Computed values

PBE+D3(BJ) run on ordered Zr0.5Ti0.5S2 in P-3m1, No. 164 finished: calculated ε(lowest unoccupied) − ε(highest occupied) = 0.042 eV
DFT-PBEsol run on hcp Cd in P63/mmc, (10-10) surface, 12.7 Å film finished: calculated band gap = 0.00 eV; vs experimental value: bulk Cd (P63/mmc): band gap 0 eV (a metal, no gap)
revPBE run on B2Te5 in I4/m, No. 87, (100) slab, 7.6 Å thick film finished: calculated E_g^dir = 0.947 eV
DFT-PBEsol run on CoWP in Pnma, (001) surface, 6.7 Å film finished: surface energy per unit area = 2.85 J m⁻²
DFT (LDA) run on GaRbF4 in I-4m2, No. 119 finished: volume = 15.9 Å^3/atom
DFT-PBE run on PdNiGe in P4/nmm, neutral Pd vacancy, 24-atom cell finished: D(E) averaged from about 0.4 eV below to about 0.4 eV above E_F = 0.267 states/eV per atom
DFT-PBEsol run on Y2InSc2N5 in Immm, No. 71, (010) slab, 7.0 Å thick film finished: calculated E_g^dir = 0.786 eV
revPBE+D3(BJ) run on In2SeS in P-3m1, sheet, 2 layers finished: electron affinity = 4.63 eV
DFT (LDA) run on Cu4PtY in F-43m, No. 216, v_Pt (q = 0), 24-atom cell, chemical potentials of the pure elements finished: ΔE_f = 2.59 eV
DFT (LDA) run on Nb2WMoS8 in P3m1 (remark: doubtful: it includes the strain energy of another functional's geometry) finished: formation energy from the elements = -1.10 eV/atom
PET-OMat-S (machine-learned potential) run on Al2GaN3 in Cm, No. 8, H_i (q = 0), 24-atom cell, chemical potentials of the pure elements finished: ΔE_f = 2.54 eV
PBE+D3(BJ) run on PtSSe in P3m1, No. 156 finished: a-axis lattice constant = 3.640 Å, c = 10.31 Å
DFT-PBEsol run on ordered Sn0.25Si0.75C in P3m1, No. 156, (11-20) slab, 8.0 Å thick film finished: IP = 5.02 eV
DFT-PBEsol run on ordered W0.125Mo0.875N in Pmm2, No. 25, v_N (q = 0) (site 3 of 4), 32 atoms/cell finished: D(E) averaged from about 0.4 eV below to about 0.4 eV above E_F = 0.407 states/eV per atom
DFT-PBEsol run on rock-salt tin telluride in Fm-3m, No. 225, v_Sn (q = 0), 32 atoms/cell finished: average outward displacement of the defect's nearest neighbors = -0.001 Å, largest displacement magnitude among host-lattice atoms = 0.038 Å
r²SCAN+rVV10 run on GST124 in R3m, No. 160 finished: volume = 31.3 Å^3/atom
PW91 run on Ba3SrTa2O9 in P-3m1 finished: calculated band gap = 3.45 eV
PET-OMat-S (machine-learned potential) run on HgZn2K3Sb3 in R32, No. 155 finished: isotropic shear modulus μ (Hill approximation) = 14.06 GPa, Young's modulus (Voigt–Reuss–Hill average) = 34.97 GPa, frequency of the highest optical mode at Γ in the computed cell = 192.2 1/cm, mixing enthalpy with respect to P-6m2 KHgSb and P-6m2 KZnSb = 3.550 meV per atom, ν_H = 0.244, v_L (polycrystal) = 3.070 km/s
PBE+D3(BJ) run on SnHfS2Se2 in P3m1, No. 156, Sn_S (q = 0) (next to 3 Sn), 24-atom cell, chemical potentials of the pure elements finished: ΔE_f = 1.89 eV
DFT-r2SCAN run on Ni2Cu3 in R-3m, (10-11) surface, 6.4 Å film finished: D(E) averaged from about 0.2 eV below to about 0.2 eV above E_F = 0.929 states/eV per atom
DFT-PBEsol run on hexagonal Pd2Ge in P-62m finished: volume = 14.7 Å^3/atom
HSE06@PBE run on zinc-blende indium phosphide, P_In (q = 0), 32 atoms/cell finished: calculated max. energy gap near E_F = 0.752 eV, calculated ε(lowest unoccupied) − ε(highest occupied) = 0.752 eV; vs experimental value: undoped InP (cubic (-43m), F-43m): band gap 1.35 eV
DFT-PBEsol run on GaAlS3 in C2/m, (001) surface, 6.8 Å film finished: surface energy per unit area = 0.69 J m⁻²
DFT-PBEsol run on AlIn2Sb3 in P3m1, No. 156, (11-20) slab, 4.5 Å thick film finished: electron affinity = 3.76 eV
DFT-PBEsol run on Hg6SeTe5 in Cm, No. 8, (010) slab, 13.7 Å thick film finished: electron affinity = 4.62 eV
r²SCAN+rVV10 run on gallium telluride in R3m, No. 160, 2D sheet, 3 layers thick finished: calculated E_g^dir = 1.379 eV; vs experimental value: GaTe (P63/mmc): smallest direct gap 1.45 eV (film, optical transmission)
DFT-PBEsol run on SnZrS4 in Imma, No. 74, (110) slab, 5.1 Å thick film (remark: doubtful: it includes the strain energy of another functional's geometry) finished: surface energy per unit area = 0.42 J m⁻²
DFT-PBE run on CuAu in P-6m2, No. 187, (11-20) slab, 7.1 Å thick film finished: mean nearest-neighbour distance = 2.586 Å, film thickness (nucleus to nucleus) = 5.740 Å, min. internuclear distance = 2.515 Å
DFT (LDA) run on thorium in Fm-3m, No. 225 finished: D(E) averaged from about 0.4 eV below to about 0.4 eV above E_F = 1.411 states/eV per atom
DFT (LDA) run on VCo2Sn in Fm-3m finished: D(E) averaged from about 0.2 eV below to about 0.2 eV above E_F = 1.558 states/eV per atom, mean Fermi speed = 1.409 10⁵ m/s, spin polarization P close to the Fermi level = 7.80 %, highest spin moment of any atom = 0.831 Bohr magnetons
DFT-r2SCAN run on silver in R-3m, No. 166, (10-11) slab, 12.3 Å thick film finished: vacuum work function = 4.37 eV; vs experimental value: Ag (phase not stated): work function 4.26 eV (polycrystal, not well substantiated, photoelectric)
PBE+D3(BJ)+U run on Mg2CdZn3S3Se3 in P31m finished: CBM effective mass = 0.18 mₑ